crystal  symmetry  functional  remark  net magnetization [μB/atom]  experiment
Ra2YPaO6  R-3  DFT-r2SCAN  -  0.0  -
LiMnWF6  P-421m  r²SCAN+U  -  0.0  -
Lu-Mn-Fe compound Lu6Mn2Fe  P-62m, No. 189  DFT-r2SCAN  -  0.6  -
Rh-Pt-Al compound RhPt4Al3  Pbam, No. 55  DFT-PBE  -  0.0  -
Zr2VGe3Sb3  P4/nmm, No. 129  DFT-r2SCAN  -  0.0  -
nickel sulfide (NiS2)  Pbca, No. 61  DFT-PBE  -  0.0  -
rubidium iron oxide (Rb2Fe5O9)  P-3m1, No. 164  r²SCAN+U  -  0.0  -
Ba-Rh compound BaRh5  P6/mmm, No. 191  DFT-r2SCAN  -  0.0  -
AgVP2Se6  C2  r²SCAN+rVV10  the magnetic order is undecided  0.2  saturation moment per atom 0.15 μB (isothermal magnetization)
Li2YTl  Fm-3m  DFT-r2SCAN  -  0.0  -
AlNbSe4I4  P-1  r²SCAN+rVV10  -  0.0  -
epsilon-NiIn  -  DFT-r2SCAN  -  0.0  -
LaHTe  P-6m2  DFT-r2SCAN  -  0.0  -
Ir3TeBr7  P3m1, No. 156  DFT-r2SCAN  -  0.0  -
CsSb2Se4  P-1, No. 2  DFT-r2SCAN  -  0.0  -
LaSiTe3  R-3  r²SCAN+rVV10  -  0.0  -
barium strontium copper oxide (Ba3SrCuO5)  Imm2, No. 44  DFT-r2SCAN  -  0.0  -
zinc blende BeS  F-43m, No. 216  r²SCAN+rVV10  -  0.0  -
gold fluoride (AuF3)  Cmcm, No. 63  r²SCAN+rVV10  -  0.0  -
potassium gold silicide (KAu3Si)  R-3m, No. 166  DFT-r2SCAN  -  0.0  -
4H-SnS2  -  r²SCAN+rVV10  -  0.0  -
Cs2KAgF6  Fm-3m  DFT-PBE  -  0.0  -
PdAuPb  Pnma  DFT-r2SCAN  -  0.0  -
rubidium lithium gadolinium bromide (Rb2LiGdBr6)  Fm-3m, No. 225  DFT-PBE  -  0.7  -